Calculated properties

## C6H10O6 (space group C2)
HSE06+D3 results
remark: doubtful
hole conductivity effective mass (directional harmonic mean): 3.500 m0

## SO3 (space group P21/c), +2% isotropic strain within the (001) plane
r2SCAN+D3(BJ) results
median optical excitation energy: 11.56 eV
ΔE vs. the undeformed cell: 0.780 meV atom⁻¹
avg. in-plane stress (+ = tension): 0.978 GPa

## Fe7Co3PdNi3 (space group P4mm)
HISS results
magnetization M: 2.14 μB/atom

## Sr2Pd3CuBi4 (space group P-4m2), uniaxially strained by -0.8% along [100]
optB86b-vdW results
density of states within about 0.2 eV of the Fermi energy: 0.451 states/eV per atom

## YLuIn2O6 (space group P-3m1)
hybrid DFT (HSE06) results
ρ: 7.005 g/cm³
nearest-neighbor distance averaged over all atoms: 2.142 Å
a: 3.610 Å
lattice constant c: 12.38 Å
mean bond length between the In site and its 5 nearest neighbours: 2.098 Å

## LaCdIn2Al4 (space group P4/mmm), uniaxially strained by +3% along [110]
mBEEF results
volume per atom: 23.2 Å³/atom

## CdTe
DFT-PBEsol results
volume per atom: 34.2 Å³/atom
experiment: volume 34.01 Å³/atom (diffraction)

## VNi2Al (space group P4/mmm), +1% isotropic strain within the (001) plane
MS-PBEl results
density of states within about 0.2 eV of the Fermi energy: 0.908 states/eV per atom
Fermi-surface average of vF: 3.242 10⁵ m/s
ΔE vs. the undeformed cell: 1.074 meV atom⁻¹
avg. in-plane stress (+ = tension): 0.923 GPa

## Mg2PbH6 (space group P-31m)
hybrid DFT (HSE06) results
calculated bandgap energy: 1.42 eV

## Pd6Cu2B (space group Fm-3m), +1% isotropic strain within the (001) plane
OFR2 results
density of states within about 0.2 eV of the Fermi energy: 0.579 states/eV per atom

## La2OS2 (space group P4/nmm)
vdW-DF-C09 results
calculated bandgap energy: 0.00 eV

## Hf3ZrBi2As2 (space group P3m1)
PET-OMAD-S (machine-learned potential) results
C44: 98.10 GPa
Hill-averaged Poisson ratio: 0.284
isotropic aggregate VP: 4.012 km s⁻¹
vt (polycrystal): 2.203 km s⁻¹
θD from elastic constants: 260.8 K